According to r2SCAN meta-GGA, Se substituting for Si in 1T-SiTe2 (space group P-3m1) (25% Se) has a near-Fermi-level density of states (DOS, window half-width ≈ 0.4 eV) of 0.341 states/eV per atom.
At the r2SCAN meta-GGA level, tetragonal zinc silicate (Zn$_2$SiO$_4$) (space group I-42d) shows an a-axis length of 7.012 Å and a c lattice constant of 6.442 Å. When Zn2SiO4 (I-42d) is measured, a = 7.007, c = 6.464 Å (diffraction structure refinement).
According to HSE06+D3(BJ), a free-standing 2D crystal of monoclinic ordered ZrSe$_{0.75}$Te$_{1.25}$ (space group Pm) (1 layer) (remark: doubtful) has a calculated minimum direct band gap of 0.239 eV.
According to DFT (PBEsol), a (001) slab of monoclinic Co$_2$PtNi$_2$ (space group C2/m) (12.1 Å film) has an electron work function of 4.32 eV.
At the HSE03 level, a (101) slab of tetragonal Hf$_5$AlPb$_2$ (space group I4/mcm) (7.4 Å film) shows an electron work function of 3.64 eV.
According to PBEsol+DMFT, tetragonal RuCoNiAl (space group I-4m2) has a largest screened d-shell local moment in the paramagnetic phase of 0.858 μB and a largest instantaneous d-electron local moment of 1.626 μB.
At the PET-OMat-S (machine-learned potential) level, orthorhombic Fe$_2$CoNi (space group Pmmm) shows a mean atomic volume of 11.3 Å^3/atom.
At the r2SCAN meta-GGA level, a (10-10) slab of rhombohedral MgHf$_2$Pt$_4$Zn (space group R-3m) (6.5 Å film) shows an average nearest-neighbor distance of 2.638 Å, a slab thickness between the outermost nuclei of 5.646 Å and a minimum nearest-neighbour distance of 2.570 Å.
According to GFN1-xTB (tight binding), a Bi atom occupying a Ta lattice site in trigonal TaSi$_4$C$_5$ (space group P3m1) (1 in 4) has a near-Fermi-level density of states (DOS, window half-width ≈ 0.4 eV) of 0.195 states/eV per atom.
According to HSE12, the (100) surface of SrCo2Ga5 (space group Immm) (9.9 Å film) has an electron work function of 3.96 eV.
According to r2SCAN meta-GGA, Ge substituting for As in In2Al2P3As (space group Fmm2) (1 in 4) has an a-axis length of 8.028 Å, a cell length b of 8.132 Å, a c lattice constant of 11.58 Å, an average bond length at the dopant site (4 nearest neighbors) of 2.530 Å and a change in cell volume per atom of 0.250 %.
At the vdW-DF level, a Ga atom occupying a Sn lattice site in cubic La$_6$Sn$_2$NO (space group Fm-3m) (1 in 8) shows a near-Fermi-level density of states (DOS, window half-width ≈ 0.4 eV) of 0.761 states/eV per atom.
According to rev-vdW-DF2, hexagonal Sc$_2$CS (space group P6$_3$/mmc) (remark: doubtful: it includes the strain energy of another functional's geometry) has a heat of formation of -1.53 eV/atom.
According to HSE06+D3(BJ), a free-standing 2D crystal of monoclinic RhTeCl (space group C2/m) (1 layer) has a calculated minimum direct band gap of 2.290 eV. In experiments on bulk RhTeCl (C2/m), the band gap is 0.7 eV (295 K, transmission EELS excitation onset).
At the vdW-DF3-opt1 level, monoclinic In$_2$PbGeTe$_2$ (space group Cm) (remark: doubtful: it includes the strain energy of another functional's geometry) shows a ΔE$_{mix}$ vs. R-3m InGeTe and R-3m InPbTe of -0.536 meV atom⁻¹.
At the HSE06 hybrid DFT level, a neutral vacancy on the Pt sublattice (next to 11 Pt and 1 Te) in tetragonal Pt$_8$Te (space group I4/mmm) (27-atom cell, Pt-rich) (remark: doubtful: it includes the strain energy of another functional's geometry) shows an E$_f$ of 0.73 eV.
According to r2SCAN+rVV10, a (010) slab of monoclinic TlNi$_3$O$_6$ (space group C2/m) (16.9 Å film) has a maximum site-projected spin moment of 0.816 μB.
At the HSE06 hybrid DFT level, hexagonal LiO (space group P63/mmc) shows a calculated largest energy gap near the Fermi level of 4.682 eV and a calculated electronic gap between occupied and empty levels of 4.682 eV. Experimentally, it has an optical gap of 3.0 eV (powder, 295 K, UV/Vis diffuse reflectance).
According to r2SCAN meta-GGA, a (010) slab of orthorhombic K$_2$VCl$_3$F (space group Immm) (9.8 Å film) (remark: not the ground state) has an electron affinity χ of 2.00 eV.
At the r2SCAN meta-GGA level, Co2PtNi6 (space group C2/m) shows a net magnetization of 0.93 μ_B/atom.
According to DFT-LDA, Mg substituting for Ni in NiSi (space group Pmmn) (1 in 16) has a near-Fermi-level density of states (DOS, window half-width ≈ 0.4 eV) of 0.348 states/eV per atom.
At the HISS level, W substituting for Mo (8-fold site) in Nb4Mo3Ru7 (space group P2/m) (1 in 6) shows a near-Fermi-level density of states (DOS, window half-width ≈ 0.4 eV) of 0.342 states/eV per atom.
At the r2SCAN+D3(BJ) level, Te substituting for Se (site 6 of 7) in Ti2Pt2SSe7 (space group P3m1) (1 in 21) shows an a-axis length of 3.629 Å, a c lattice constant of 22.89 Å, an average bond length at the dopant site (3 nearest neighbors) of 2.778 Å and a change in cell volume per atom of 1.284 %.
At the DFT (PBEsol) level, a F atom occupying a N lattice site (next to 6 V) in rhombohedral ZrTi$_2$V$_2$N$_5$ (space group R-3m) (1 in 20) shows a ΔE$_{sub}$ of -1.51 eV.
At the r2SCAN+rVV10 level, monoclinic Mg$_6$Y$_3$ScCo$_4$ (space group Cm) shows a mean atomic volume of 20.7 Å^3/atom.
According to HSE06 hybrid DFT, monoclinic Ag$_4$In$_5$ (space group C2/m) has a near-Fermi-level density of states (DOS, window half-width ≈ 0.4 eV) of 0.276 states/eV per atom.
At the HSE06 hybrid DFT level, a (100) slab of tetragonal AuAg$_2$Sn (space group I-4m2) (8.6 Å film) (remark: doubtful: it includes the strain energy of another functional's geometry) shows a γ$_{surf}$ of 0.71 J/m2.
At the HSE06 hybrid DFT level, cubic MoMnFeAl (space group F-43m) shows a near-Fermi-level density of states (DOS, window half-width ≈ 0.2 eV) of 0.057 states/eV per atom.
According to HSE06 hybrid DFT, Ag2CoAlF7 (space group Imma) has an a-axis length of 7.288 Å, a cell length b of 10.17 Å and a c lattice constant of 7.735 Å. Experiment gives it a = 7.252, b = 10.16, c = 7.601 Å (powder, on the paper's own axes).
According to PET-OMat-S (machine-learned potential), tetragonal Pb$_4$CdS$_5$ (space group I4/m) has a heat of formation of -0.53 eV/atom.
According to r2SCAN meta-GGA, a Sn atom occupying a Si lattice site in orthorhombic CdSiPAs (space group I2$_1$2$_1$2$_1$) (1 in 10) has an a-axis length of 5.784 Å, a cell length b of 5.861 Å, a c lattice constant of 10.83 Å, an average bond length at the dopant site (4 nearest neighbors) of 2.544 Å and a change in cell volume per atom of 1.809 %.
According to DFT (PBEsol), CrPdPt3 (space group Cm) has a compression modulus of 197 GPa.